Computed values

Crystal  Space group  Case  measured  Theory  Remark  Result
Ti2Rh  I4/mcm  Ag_Rh center, 25% Ag  -  DFT-r2SCAN  -  lattice constant a 6.130 angstrom; length of lattice vector c 5.322 angstrom; average distance from the dopant site to its 10 nearest neighbors 2.712 angstrom; relative variation of the volume per atom 0.868 %
LiSr3SbO6  R-3c  -  -  DFT-PBEsol  -  ΔH_f -2.51 eV atom⁻¹
zincblende GaN  F-43m  -  GaN (P63mc): volume 11.52 Å³/atom (diffraction)  DFT-PBE  -  V/N 11.8 Å³ per atom
TiMoSe4  P-6m2  Ta substituting for Mo, 1 in 4  -  r2SCAN+rVV10  -  density of states N(E) averaged over approximately E_F ± 0.4 eV 0.386 states/eV per atom
BaSrTi2O6  Fm-3m  -  -  DFT-r2SCAN  -  m_h* (harmonic average over directions) 1.175 m₀; highest phonon frequency at q = 0 for the cell used in the calculation 791.8 cm-1
GeSb2Se2Te2  R3m  -  -  rev-vdW-DF2  -  theoretical E_g^dir 0.423 eV
3R-NbSe2  R3m  sheet, 1 layer  NbSe2 (P63/mmc): work function 5.9 eV  rev-vdW-DF2  -  vacuum work function 5.73 eV
HfTiSi2  -  slab cut parallel to the (010) plane, about 10 Å thick (on the ordered crystal's own axes), with Zr for the outermost Hf  -  DFT-PBE  -  vacuum work function 3.73 eV
NbMoS3Se  P3m1  Cl_Se center, 1 in 4  -  PBE+D3(BJ)  -  density of states N(E) averaged over approximately E_F ± 0.4 eV 0.283 states/eV per atom
GaVC2  P3m1  (11-20) surface, 5.1 Å film  -  DFT-PBEsol  -  vacuum work function 4.41 eV
TiPt3SSe7  P3m1  neutral Se vacancy (site 5 of 7), 36-atom cell  -  PBE+D3(BJ)  -  total spin magnetic moment of the cell 2.212 μB; largest single-site spin moment (m_max) 0.499 μB
Bi3Sb3SeS2Te6  -  2D sheet  -  HSE06@PBE  -  theoretical band gap 1.23 eV
Al5InP4As2  Cm  -  -  DFT-PBE  doubtful  average electron effective mass 0.35 m₀
TiTaNbAl9  Fmm2  neutral Al vacancy (next to 8 Al, 1 Nb, 2 Ta and 1 Ti), 36-atom cell, from the pure elements  -  PET-OMAD-S (machine-learned potential)  -  energy of formation 2.05 eV
LaRu3GeSi  P-6c2  -  -  DFT-PBEsol  -  density of states N(E) averaged over approximately E_F ± 0.4 eV 0.811 states/eV per atom
InGa2As3  Imm2  (010) surface, 18.7 Å film  -  WC  -  IP 4.84 eV
LiZn  -  (111) film, about 14 Å thick, with Cd for the outermost Zn  -  LDA (VWN)  -  density of states N(E) averaged over approximately E_F ± 0.2 eV 0.429 states/eV per atom
Pt2STe3  P3m1  -  -  DFT (LDA)  doubtful: it includes the strain energy of another functional's geometry  ΔH_f -0.36 eV atom⁻¹
AuCu3Sn4  C2/m  (010) surface, 6.3 Å film  -  DFT-PBEsol  -  E_surf 0.98 J m-2
alpha-Fe  -  (111) surface, 7.2 Å film  work function 4.81 eV (bcc, single crystal, (111) face, photoemission)  DFT-PBE  -  vacuum work function 3.59 eV
1T-PtSe2  -  2D sheet, 1 layer  -  PBE+D3(BJ)  -  mean nearest-neighbour (NN) spacing 2.517 angstrom; distance between the outermost atomic planes 2.657 angstrom; lattice constant a 3.703 angstrom
Zr  -  slab cut parallel to the (0001) plane, about 8 Å thick, with Ta for the outermost Zr  -  DFT-r2SCAN  -  vacuum work function 4.28 eV
Ga3As2Sb  I-4m2  (100) surface, 4.1 Å film  -  r2SCAN+D3(BJ)  -  CBM depth below vacuum 3.83 eV
TiW  Cmmm  (010) surface, 6.8 Å film  -  PBE+rVV10L  doubtful: it includes the strain energy of another functional's geometry  E_surf 2.77 J m-2
α-Ge3N4  -  Va_Ge (q = 0) center (site 2 of 2), 28-atom cell  -  DFT-PBEsol  -  total spin magnetic moment of the cell 4 μB; largest single-site spin moment (m_max) 0.609 μB
fluorite-type Al2Cu  -  -  -  DFT-PBEsol  -  lattice constant a 5.720 angstrom
hcp Y  P63/mmc  (10-11) surface, 8.2 Å film  Y (hcp, P63/mmc): work function 3.1 eV (polycrystal)  DFT-r2SCAN  -  vacuum work function 3.19 eV
NaMo3Se3  P63/m  (0001) surface, 4.5 Å film  -  DFT-PBE  -  IP 4.27 eV
TiFe  Pm-3m  (110) surface, 8.2 Å film  -  MACE-MPA-0 (machine-learned potential)  -  E_surf 2.42 J m-2
MnZnS2  -  slab cut parallel to the (110) plane, about 7 Å thick ({100} on the underlying cubic axes)  -  DFT-r2SCAN  -  density of states N(E) averaged over approximately E_F ± 0.2 eV 0.117 states/eV per atom; spin polarization near the Fermi level 11.93 %; largest single-site spin moment (m_max) 4.225 μB
Zn3Pb2SiCl18  -  2D sheet  -  DFT-PBEsol  -  average electron effective mass 1.48 m₀
TaNb3P4  Pm  Va_Nb (q = 0) center (site 2 of 3), 32-atom cell  -  DFT-r2SCAN  -  density of states N(E) averaged over approximately E_F ± 0.4 eV 0.518 states/eV per atom